Simulation summary

1. KBaF3 in Pm-3m, No. 221: AM05 electron effective mass m* 0.48 mₑ
2. Li2Sn2C3 in R3m, +1.6% biaxial strain in the (0001) plane: DFT-r2SCAN D(E) averaged from about 0.2 eV below to about 0.2 eV above EF 0.334 states/eV per atom
3. CsAgH4SO5 in Cm, No. 8: MACE-MPA-0 (machine-learned potential) cell volume per atom 15.7 Å3/atom
4. ScLuTa2O8 in P2: DFT-PBE (remark: doubtful) hole eff. mass (directional harmonic avg.) 2.232 mₑ
5. Se3Cl2 in P21/c, +1.2% uniaxial strain along [100]: r²SCAN+D3(BJ) longest Se–neighbour distance in the first coordination sphere 2.518 Å, mean ε_trans -0.227 %
6. Hf2SSe2Te in P3m1, No. 156, P3m1 chemical order, 40% hetero-pairs: DFT-PBE D(E) averaged from about 0.4 eV below to about 0.4 eV above EF 0.173 states/eV per atom
7. NaLiAl2O4 in Pc, No. 7, (100) biaxial strain, ε = -2%: WC electron effective mass m* 0.44 mₑ
8. GeSb2Se2Te2, 2D slab: PW91 (remark: doubtful) electron affinity χ 5.02 eV
9. B1 SrSe, under uniaxial strain of -2.4% in the [001] direction: DFT-PBEsol (remark: without LO-TO splitting) maximum zone-center phonon frequency (no LO-TO splitting) 164 cm^-1 [observed: unstrained SrSe (Fm-3m): zone-centre TO phonon 141 cm⁻¹]
10. MgO in Fm-3m: DFT-r2SCAN E − EWZ -114.1 meV atom⁻¹
11. tetragonal Mo2N, under uniaxial strain of +2% in the [001] direction, other dimensions fixed: CHGNet 0.3.0 (machine-learned potential) elastic strain energy 5.169 meV atom⁻¹, stress along the uniaxial loading direction (positive for tension) 5.944 GPa
12. Al2SbBi in R3m, No. 160: MACE-MPA-0 (machine-learned potential) cell volume per atom 31.4 Å3/atom
13. Al3InN2As2 in P3m1, No. 156, P3m1 chemical order, 6% hetero-pairs: DFT-HSE06 (remark: doubtful: the step to a band edge, which was taken from another method's bands, may not hold here) calculated VBM–CBM gap 0.00 eV
14. K4Sb2O5 in Amm2, No. 38: DFT-PBE cell volume per atom 21.7 Å3/atom
15. La2FeGaO6 in P4/mmm, No. 123: DFT-PBEsol (remark: doubtful) largest local spin magnetic moment μ_spin 2.055 μ_B
16. CrO2 in P42/mnm, No. 136, lattice parameters set to MoO2 values: DFT-PBEsol magnetic moment 0.67 μ_B/atom [observed: unstrained CrO2 (rutile, P42/mnm): saturation moment per atom 0.667 μB]
17. Na2CoAlO4 in C2/m, No. 12: PET-MAD-S 1.6 (machine-learned potential) minimum optical phonon frequency ω_min at the Γ point (imaginary modes negative) 201.6 cm^-1
18. Ba2ZrSnO6 in P4/mmm, No. 123, under an applied pressure of 6 GPa: DFT-PBE calculated VBM–CBM gap 3.32 eV [observed: BaZr0.5Sn0.5O3 (alloy, Pm-3m) at ambient pressure: band gap 4.2 eV (UV-vis diffuse reflectance at room temperature)]
19. La2Au4AgSn in R-3m: MACE-MPA-0 (machine-learned potential) C44 8.65 GPa
20. HfSnS4 in P2/m, No. 10: PBE+D3(BJ) (remark: without LO-TO splitting) maximum zone-center phonon frequency (no LO-TO splitting) 325 cm^-1
21. InGaZnO4 in R3m, No. 160, (0001) biaxial strain, ε = -0.75%: DFT-PBE cell volume per atom 12.0 Å3/atom
22. HgMn2O4 in C2/c, No. 15: WC magnetic moment 0.00 μ_B/atom
23. CuIn4AuSn4 in C2, No. 5, (001) biaxial strain, ε = -0.75%: DFT-PBEsol cell volume per atom 23.4 Å3/atom
24. Zn6SeS2Te3 in P31m, No. 157: DFT-PBEsol cell volume per atom 24.0 Å3/atom
25. HfVN2 in P4/mmm, No. 123, antiferromagnetic order between adjacent (001) planes: DFT-PBEsol calculated VBM–CBM gap 0.00 eV
26. Ba2TiTaO6 in P4/mmm, No. 123, under uniaxial strain of +1.6% in the [001] direction: PET-OMat-S (machine-learned potential) elastic strain energy 2.143 meV atom⁻¹, stress along the uniaxial loading direction (positive for tension) 3.086 GPa
27. NaCl-type NaBr, under an applied pressure of 1.5 GPa: GLLB-SC electron effective mass m* 0.36 mₑ
28. Bi3Sb3SeS2Te6, 2D slab, under an in-plane biaxial strain of +1.6%: HSE06@PBE calculated smallest valence-to-conduction band gap at the same k-point 1.445 eV
29. LaYO3 in P3m1, No. 156, under an applied pressure of 2.5 GPa: DFT-PBEsol minimum optical phonon frequency ω_min at the Γ point (imaginary modes negative) 123.5 cm^-1, direction-averaged optical dielectric constant 4.737
30. Ru: LDA (VWN) D(E) averaged from about 0.2 eV below to about 0.2 eV above EF 0.792 states/eV per atom
31. ordered Mg0.5Zn0.5O in Cm, No. 8, under uniaxial strain of +1.5% in the [100] direction: DFT-PBE longest O–neighbour distance in the first coordination sphere 2.028 Å, mean ε_trans -0.476 %
32. CdZnSSe in Pmm2, No. 25, under an applied pressure of 1 GPa: GW (G0W0 from PBE) calculated smallest valence-to-conduction band gap at the same k-point 1.867 eV [observed: Cd0.5Zn0.5S0.5Se0.5 (wurtzite, P63mc): band gap 2.43 eV (film, 300 K, optical transmission)]